Simulation summary

crystal & symmetry & case & theory & remark & result & measured \\
\hline
(110) AlNiCoRu surface & F-43m & 6.1 Å film & DFT-r2SCAN & doubtful & work function 4.79 eV & - \\
GeO$_2$ & C2/m & - & HSE06+D3(BJ)-ATM & - & computed widest gap near the Fermi level 3.182 eV; computed gap between filled and empty levels 3.182 eV & GeO2 (rutile, P42/mnm): band gap 4.68 eV (10 K, optical absorption) \\
Cd4Te3S & Pm-3m & - & PET-OMat-S (machine-learned potential) & doubtful: the cell and its end members may not have kept one structure & energy of mixing from CdTe and CdS in the Fm-3m structure 61.52 meV/atom & - \\
ordered GaSe$_{0.25}$S$_{0.75}$ & P3m1 & point defect I$_{Se}$, 1 in 4 & revPBE+D3(BJ) & doubtful: the moment doesn't fit the electron count, so bands are partly filled on this k-mesh & net spin moment of the cell 0.876 μB; largest spin moment on one atom 0.122 μB & - \\